Q: What does DFT-PBEsol give for SrMn2As2 (P-3m1) (-1% biaxial strain in the (0001) plane) (remark: not the ground state)?
A: The magnetic moment per atom is 0.94 μ_B/atom.

Task: estimate the DFT-PBEsol result for iron triantimonide (Im3̄, no. 204) ([110], [001] shear strain component = +3%).
Answer: average nearest-neighbour interatomic distance 2.506 Å, min. Sb–1NN distance 2.502 Å and longest Sb–neighbour distance in the first coordination sphere 2.521 Å

Task: estimate the DFT-PBEsol result for ordered RuSn₀.₂₅Si₀.₇₅ (R3, no. 146).
Answer: lowest optical-branch frequency at the BZ center (negative for an imaginary mode) 135.7 1/cm

Task: estimate the SCAN result for W4MoN5 (P-6m2).
Answer: N(E) within ~0.2 eV of E_F 0.515 states/eV per atom

Q: What does SevenNet-l3i5 (machine-learned potential) give for ordered Sn₀.₅Si₀.₅O₂ (C222₁, no. 20)?
A: The Voigt–Reuss–Hill shear modulus is 15.97 GPa, the isotropic Young's modulus in the Voigt–Reuss–Hill (VRH) scheme is 29.46 GPa, the Poisson's ratio from the Hill-averaged bulk and shear moduli is -0.077, the polycrystalline P-wave velocity is 2.989 km s⁻¹, the transverse elastic wave velocity in the polycrystal is 2.188 km s⁻¹ and the Debye temperature Θ_D from the average sound velocity is 270.6 K.

Task: estimate the DFT-PBE result for Mg₅O₆Zn (C2/m, no. 12) ((010)-plane biaxial strain: +1.5%).
Answer: volume 9.9 Å³/atom

Q: What does rev-vdW-DF2 give for ordered W₀.₅Mo₀.₅Se₁.₅Te₀.₅ (P3m1, no. 156)?
A: The enthalpy of formation is -0.48 eV atom⁻¹.

Q: What does optB88-vdW give for GeSiC2 (R3m)?
A: The enthalpy of formation is 0.08 eV atom⁻¹.

Task: estimate the PET-MAD-S 1.6+D3(BJ) (machine-learned potential) result for W3MoS8 (Imm2) (-1% uniaxial strain along [100]).
Answer: volume 17.8 Å³/atom

Q: What does DFT-r2SCAN give for an isolated sheet of ordered W₀.₅Mo₀.₅Te₂?
A: The N(E) within ~0.2 eV of E_F is 0.139 states/eV per atom.

Task: estimate the r²SCAN+D3(BJ) result for NaCl-type sodium bromide.
Answer: volume 25.6 Å³/atom
When NaBr (Fm-3m) is measured, the volume is 26.64 Å³/atom (diffraction).

Q: What does DFT (LDA) give for ordered Hf₀.₂₅Ti₀.₇₅Si₂ (C222, no. 21) (ε_biax = +2% in the (001) plane, all other strains zero)?
A: The average nearest-neighbour interatomic distance is 2.558 Å, the min. Si–1NN distance is 2.529 Å and the longest Si–neighbour distance in the first coordination sphere is 3.320 Å.

Q: What does PBE+U give for B₂CrO₆Sr (P1̄, no. 2)?
A: The enthalpy of formation is -2.76 eV atom⁻¹.

Task: estimate the DFT (LDA) result for LiMg7 (P-6m2).
Answer: calculated VBM–CBM gap 0.00 eV

Q: What does DFT-PBEsol give for titanium dioxide (P6₂22, no. 180)?
A: The lattice constant a is 5.713 Å, the c-axis length is 6.275 Å, the crystallographic density D_x is 2.243 g/cm³, the average nearest-neighbour interatomic distance is 1.808 Å and the smallest separation between any titanium atom and another atom is 1.808 Å.
When TiO2 (rutile, P42/mnm) is measured, the density is 4.25 g/cm³ (from X-ray cell).

Q: What does DFT-PBE give for ordered CdS₀.₂₅Se₀.₅Te₀.₂₅ (P3m1, no. 156) ((0001)-plane biaxial strain: -0.5%)?
A: The volume is 29.9 Å³/atom.

Q: What does DFT-HSE06 give for AuF₆Na₂Y (Fm3̄m, no. 225)?
A: The calculated smallest direct gap is 2.769 eV.

Task: estimate the PET-OMat-S (machine-learned potential) result for YScAl2O6 (P-3m1) (-0.5% biaxial strain in the (10-10) plane).
Answer: ΔE vs. the undeformed cell 0.492 meV atom⁻¹ and mean in-plane stress σ_∥ (positive = tensile) -1.415 GPa

Q: What does RPBE give for NbO₈TiV₂ (Immm, no. 71) ([100], [001] shear strain component = +2.25%)?
A: The magnetic moment per atom is 0.25 μ_B/atom.

Q: What does GW (G0W0@PBE) give for tungsten disulfide (P6₃/mmc, no. 194)?
A: The calculated VBM–CBM gap is 1.35 eV.
Experimentally, it has a band gap of 1.35 eV (layer-type).

Q: What does DFT-r2SCAN give for ordered Mg₀.₁Cd₀.₁Zn₀.₈Se (P3m1, no. 156) ((101̄0)-plane biaxial strain: +1.5%)?
A: The directionally averaged hole effective mass (harmonic mean) is 0.497 m_0, the ΔE vs. the undeformed cell is 3.277 meV atom⁻¹ and the mean in-plane stress σ_∥ (positive = tensile) is 1.571 GPa.

Q: What does DFT-PBEsol give for hexagonal close-packed ruthenium?
A: The N(E) within ~0.2 eV of E_F is 0.791 states/eV per atom and the average electron speed at the Fermi level is 6.595 10⁵ m/s.

Task: estimate the DFT-PBEsol result for ZrSi3O8 (P2/m).
Answer: enthalpy of formation -2.85 eV atom⁻¹

Q: What does DFT-PBE give for LiPd4AgAl2 (R-3m)?
A: The calculated VBM–CBM gap is 0.00 eV.

Task: estimate the DFT (LDA) result for O₆Pb₂SnZr (R3m, no. 160) ((0001)-plane biaxial strain: -1.6%).
Answer: lattice constant a 5.683 Å, c-axis length 14.56 Å, crystallographic density D_x 8.812 g/cm³, average nearest-neighbour interatomic distance 2.097 Å, min. Pb–1NN distance 2.435 Å and longest Pb–neighbour distance in the first coordination sphere 2.481 Å

Q: What does DFT-HSE06 give for ordered CdS₀.₅Se₀.₅ (P3m1, no. 156)?
A: The calculated VBM–CBM gap is 1.79 eV.

Q: What does DFT-PBE give for ordered Hf₀.₅Zr₀.₅Se₂ (P2₁/c, no. 14)?
A: The energy per atom referenced to the R3̄m structure is -205.3 meV atom⁻¹.

Task: estimate the DFT-PBE result for CoFePd₂ (I4̄m2, no. 119).
Answer: crystallographic density D_x 10.03 g/cm³, average nearest-neighbour interatomic distance 2.673 Å, lattice constant a 3.796 Å, c-axis length 7.531 Å and average of the 12 shortest interatomic distances from the Pd site 2.677 Å

Q: What does PET-OMat-S (machine-learned potential) give for N₃Nb₂Ti (I4/mmm, no. 139)?
A: The enthalpy of formation is -1.21 eV atom⁻¹.

Task: estimate the PET-OMat-S (machine-learned potential) result for CoMo₂NiSi₂ (R3̄m, no. 166).
Answer: volume 14.7 Å³/atom

Q: What does DFT-PBEsol give for Sr2MnFeO6 (P4/mmm) (-0.75% biaxial strain in the (001) plane)?
A: The volume is 10.8 Å³/atom.

Q: What does PBE+D3(BJ) give for BiS₃Sb (R3m, no. 160) (+3% strain applied along the [11̄00] axis)?
A: The ΔE vs. the undeformed cell is 4.862 meV atom⁻¹ and the uniaxial stress σ (positive in tension) is 2.201 GPa.